Simulation summary

hexagonal Na3P in P63/mmc | CHGNet 0.3.0 (machine-learned potential) | incompressibility 29 GPa; vs experiment: bulk modulus 26.5 GPa (hexagonal Na3As-type, powder, 300 K, XRD pressure-volume data)
trigonal As1 Ga3 P2 in P3m1, biaxially strained by -1.6% in the (0001) plane | HSE06@PBE | calculated E_gap 1.86 eV
cubic Ag1 Cu2 Sb1 in F-43m, P = 6 GPa | r²SCAN | a 6.315 Å | crystallographic density Dx 9.408 g/cm³ | mean nearest-neighbour distance 2.735 Å
BaSnZr2O6 in I-42m | SCAN (remark: doubtful) | directionally averaged hole effective mass (harmonic mean) 1.254 m0